Computed values

rVV10 run on Co3Te4 (space group R-3m), neutral Vac_Te center (site 2 of 2), 28-atom cell finished: electronic density of states near the Fermi level (within about 0.4 eV) = 0.935 states/eV per atom, spin polarization P close to the Fermi level = -26.79 %, total magnetic moment per cell = 8.283 Bohr magnetons, highest spin moment of any atom = 1.313 Bohr magnetons
r2SCAN run on TiRhCuSn (space group F-43m), Hf substituting for Ti, 1 in 8 finished: ΔE_sub = -0.13 eV
PBEsol run on YAlSi2 (10-11) (space group P-3m1), 16.9 Å film finished: surface energy γ = 1.51 J/m²
MACE-MPA-0 (machine-learned potential) run on TiRu4Ge3 (space group I4/mmm), Mn_Ti center, 1 in 4 finished: ΔE_sub = 1.36 eV
PBEsol run on Mg4ZnCd3S8 (space group P1) finished: average volume per atom = 22.9 Å3/atom
PBEsol run on Ca2Pt3Cu (space group R-3m), Li substituting for Cu, 1 in 4 finished: ΔE_sub = -0.19 eV
SCAN run on PbSn5Te6 (010) (space group C2/m), 13.4 Å film finished: calculated minimum direct band gap = 0.588 eV
LDA run on Hf2TiNi4Ge4 (space group Immm), neutral Ni_Ge center (9-fold site), 33-atom cell, from the pure elements (remark: doubtful: it includes the strain energy of another functional's geometry) finished: E_f = 1.95 eV
HSE06 run on ZnSe (space group Pmmn) finished: average volume per atom = 25.2 Å3/atom [expt.: ZnSe (F-43m): volume = 22.55 Å³/atom (diffraction)]
HISS run on In3GaAlSb5 (100) (space group Imm2), 6.8 Å film finished: calculated band gap = 0.71 eV
r2SCAN run on V6MnRu (space group Amm2), neutral V-on-Mn antisite, 32-atom cell, from the pure elements finished: E_f = 0.11 eV
PBEsol run on Cs2CdTe2 (space group Ibam) finished: average volume per atom = 44.1 Å3/atom